Q: What does PET-OMat-S (machine-learned potential) give for an In atom occupying a Ga lattice site in gallium monosulfide (space group No. 166) (1-in-14 replacement) (remark: doubtful: it includes the strain energy of another functional's geometry)?
A: The energy of substitution is 0.35 eV.

Task: estimate the DFT-PBEsol result for the (11-20) facet of ordered Ge0.25Si0.75 (space group No. 156) (slab thickness 7.7 Å, H-passivated).
Answer: EA 3.23 eV

Q: What does LAK give for a 2D form of GeBiSbTe4 (space group No. 160) (2-layer slab) (remark: doubtful)?
A: The EA is 4.90 eV.

Q: What does SevenNet-0 (machine-learned potential) give for a Te atom occupying a Sb lattice site in ordered AlAs0.8Sb0.2 (space group No. 82) (1-in-4 replacement)?
A: The energy of substitution is -0.29 eV.

Q: What does DFT-PBE give for a Mn atom occupying a Zn lattice site (site 2 of 3) in ordered Cd0.5Zn0.5O (space group No. 156) (1-in-9 replacement)?
A: The a-axis lattice constant is 3.429 Å, the unit-cell edge length c is 17.19 Å, the average of the 4 shortest interatomic distances from the doping site is 2.057 Å and the relative variation of the volume per atom is 0.378 %.

Q: What does RPBE give for the (010) facet of cryolite-type ScNa3Cl6 (14.4 Å thick film)?
A: The EA is 3.44 eV.

Task: estimate the DFT-r2SCAN result for the (010) facet of TiWSi2 (space group No. 187) (7.4 Å thick film).
Answer: WF 3.92 eV

Q: What does PBE+D3(BJ) give for the (110) surface of antifluorite Mg2Sn (space group Fm-3m) (9.5 Å film) (remark: doubtful: it includes the strain energy of another functional's geometry)?
A: The γ_surf is 0.81 J/m².

Task: estimate the MACE-MPA-0 (machine-learned potential) result for Ba2Sr2IrRhO8 (space group Amm2).
Answer: atomic volume 15.2 Å3/atom

Task: estimate the DFT-PBEsol result for a 2D form of SnZrSe4 (space group No. 10) (2-layer slab).
Answer: WF 5.84 eV

Q: What does r2SCAN+D3(BJ) give for ordered W0.5Mo0.5SSe (space group No. 8)?
A: The computed direct gap E_g,dir is 1.476 eV.
Experiment gives W0.5Mo0.5SSe (alloy, P63/mmc) an optical gap of 1.74 eV (nanostructure, UV-Vis absorbance).

Task: estimate the SevenNet-0+D3(BJ) (machine-learned potential) result for ordered W0.5Mo0.5S1.25Se0.75 (space group No. 8).
Answer: atomic volume 18.2 Å3/atom